We ran PBE on a (110) film of ScPdSb (around 9 Å in thickness, indices relative to the ordered structure's axes, outermost Sb exchanged for Ta) and found that its DOS near E$_{F}$ (about ±0.2 eV) is 0.793 states/eV per atom.
When Ba$_{2}$TiPbO$_{6}$ (space group P4mm) is calculated with PBE, the CBM effective mass is 0.49 m_0.
We ran PBE on a neutral O interstitial defect ($\mathrm{O_{i}}$) in YGaAl$_{2}$N$_{4}$ (space group P3m1) (32 atoms/cell) and found that its theoretical largest gap near E$_{F}$ is 2.042 eV and its theoretical energy gap between occupied and unoccupied states is 2.042 eV.
We ran r²SCAN on ThGeO$_{4}$ (space group I4$_{1}$/amd) and found that its E$_{f}$ is -3.02 eV atom⁻¹.
When HfZnO$_{3}$ (space group R32) is calculated with HSE06@PBE, the theoretical energy gap is 5.27 eV.
When a sheet of MnP$_{2}$GeSe$_{6}$ (space group C2) (1L) is calculated with PBE, the magnetic moment per atom is 0.50 μB/atom.
We ran PBE on the (010) surface of In3PAsSb (space group Cm) (4.4 Å film) and found that its ionisation energy is 5.08 eV.
We ran PBEsol on NiAs-type SnCu (10$\bar{1}$0) (space group P6$_{3}$/mmc) (14.3 Å thick) and found that its workfunction is 4.36 eV.
When NbSiC$_{2}$ (space group P3m1) is calculated with TPSS, the DOS near E$_{F}$ (about ±0.4 eV) is 0.335 states/eV per atom.
When SiO$_{2}$ (space group I$\bar{4}$) is calculated with non-SCC DFTB (tight binding) (remark: doubtful), the atomic volume is 14.9 Å^3/atom. Experimentally, SiO2 (P3221) has a volume of 12.56 Å³/atom (298 K, diffraction).
When CuPt-ordered GaAlAs$_{2}$ (11$\bar{2}$0) (space group R3m) (10.1 Å thick) is calculated with r²SCAN, the average nearest-neighbor distance is 2.437 angstrom, the geometric slab thickness excluding atomic radii is 8.465 angstrom and the closest atom–atom distance is 2.416 angstrom.
We ran LDA on 2H-BaCoO3 (space group P63/mmc) and found that its DOS near E$_{F}$ (about ±0.4 eV) is 0.465 states/eV per atom, its spin polarization near E$_{F}$ is -65.36 % and its highest spin magnetic moment among all atomic sites is 0.771 μB. Experimentally, BaCoO3 (P63/mmc) has an ordered moment of 0.53 μB (for Co, by neutron diffraction, on a powder).
We ran PBEsol on a sheet of InGaS$_{2}$ (remark: doubtful) and found that its ionisation energy is 6.55 eV.
We ran vdW-DF on Mg substituting for Hg in CaHgBi (space group F-43m) (1 in 8) and found that its DOS near E$_{F}$ (about ±0.4 eV) is 0.510 states/eV per atom.
When the (11-20) surface of α-MoB2 (space group P6/mmm) (6.0 Å film) is calculated with PBEsol, the workfunction is 5.36 eV.
When Al2InGa9N12 (space group P31m) is calculated with PET-OMat-S+D3(BJ) (machine-learned potential), the bulk modulus K is 175 GPa.